DFT results

1. cubic HfO2 in Fm-3m: DFT-LDA volume 10.4 Å³ per atom [expt.: volume 11.15 Å³/atom (diffraction)]
2. Co4GeSi3 in P21, at 10 GPa: GGA-PBE volume 10.8 Å³ per atom
3. Nb2CSi in Pmmn: PET-OMAD-S (machine-learned potential) volume 13.9 Å³ per atom
4. 3R-MoSSe in R3m, -2% biaxial strain in the (0001) plane: GFN1-xTB (tight binding) (remark: doubtful: it relaxed to a cell whose proportions differ from the given one's by over 8%) volume 18.0 Å³ per atom
5. In2NAs in P-4m2: PBE+D3 volume 21.6 Å³ per atom
6. Ru7W3Ti3 in R3m, -1.2% biaxial strain in the (0001) plane: PET-OMat-S (machine-learned potential) volume 15.1 Å³ per atom
7. MoNi2Ba3O9 in P63/mmc: PBE+U volume 13.5 Å³ per atom
8. Sc2GaN3 in Immm: GGA-PBE volume 11.0 Å³ per atom